Computed values

PW91 predicts that KScHfSnO6 (space group Pm) has a volume per atom of 14.1 Å³/atom. GGA-PBE predicts that Ta3NbN4 (space group C2) has a volume per atom of 10.9 Å³/atom. r²SCAN gives WSnTe4 (space group Imma) a volume per atom of 32.6 Å³/atom. MACE-MPA-0+D3(BJ) (machine-learned potential) gives tetragonal NaTaO3 a volume per atom of 12.0 Å³/atom. Experiment gives NaTaO3 (Pnma) a volume of 12.54 Å³/atom (diffraction). SevenNet-l3i5+D3(BJ) (machine-learned potential) gives SnSSe (space group Cm) a volume per atom of 24.5 Å³/atom. PET-MAD-S 1.6+D3(BJ) (machine-learned potential) predicts that Ru2GaP (space group P21) has a volume per atom of 13.6 Å³/atom. r²SCAN predicts that LiCa3MgB3N6 (space group R-3m) has a volume per atom of 12.0 Å³/atom. rigid-ion Morse (force field) gives 2H-CuScO2 (space group P63/mmc) a volume per atom of 12.7 Å³/atom. In experiments on it, the volume is 12.79 Å³/atom (250 K, diffraction). PET-OMat-S (machine-learned potential) predicts that Al3As2P (space group Cc) has a volume per atom of 22.6 Å³/atom. revPBE predicts that HfO2 (space group P42/nmc) has a volume per atom of 11.6 Å³/atom. Measurements on HfO2 (P21/c) find a volume of 11.53 Å³/atom (diffraction). PET-OMat-S (machine-learned potential) predicts that WMoIrCo5 (space group Amm2) has a volume per atom of 12.1 Å³/atom. r2SCAN+SOC predicts that InTe (space group Fm-3m) has a volume per atom of 30.3 Å³/atom. As measured, InTe (Fm-3m) has a volume of 29.22 Å³/atom (diffraction). GGA-PBEsol gives AgNaTiO3 (space group C2/c) a volume per atom of 13.2 Å³/atom. GGA-PBEsol gives ordered In0.8Ga0.2As (space group Imm2) a volume per atom of 27.0 Å³/atom. r2SCAN+D4 predicts that TlGaS2 (space group P3m1) has a volume per atom of 24.3 Å³/atom. PBE+D3(BJ) predicts that ordered Hf0.5Zr0.5Se2 (space group C2/m) has a volume per atom of 24.2 Å³/atom. SevenNet-l3i5 (machine-learned potential) predicts that Hf2SnSiO8 (space group Pmm2) has a volume per atom of 26.4 Å³/atom. PET-OMat-S (machine-learned potential) predicts that TiNbO4 (space group Pc) has a volume per atom of 11.6 Å³/atom. GGA-PBEsol predicts that Na4AgCl3Br2 (space group Immm) has a volume per atom of 23.1 Å³/atom. GGA-PBEsol gives ordered Zn0.5Cd0.5Te (space group I-42d) a volume per atom of 31.0 Å³/atom. GGA-PBEsol predicts that ilmenite NaBiO3 (space group R-3) has a volume per atom of 14.5 Å³/atom. In the lab, it shows a volume of 14.30 Å³/atom (diffraction). LDA predicts that ordered Zr0.25Ti0.75O2 (space group I-42m) has a volume per atom of 9.8 Å³/atom. CHGNet 0.3.0 (machine-learned potential) predicts that In3AlN4 (space group P3m1) has a volume per atom of 14.7 Å³/atom. PET-MAD-S 1.6+D3(BJ) (machine-learned potential) gives wurtzite BeSe (space group P63mc) a volume per atom of 17.0 Å³/atom.